Calculated properties

[HSE] tetragonal Zn4PS2Br (space group I-4): calculated least direct gap = 2.91 eV, density = 4.17 g/cm³
[r2SCAN+rVV10] TlInS2 (space group P212121): calculated least direct gap = 2.26 eV [experiment: TlInS2 (monoclinic layered, C2/c): smallest direct gap 2.28 eV (300 K, optical measurements)]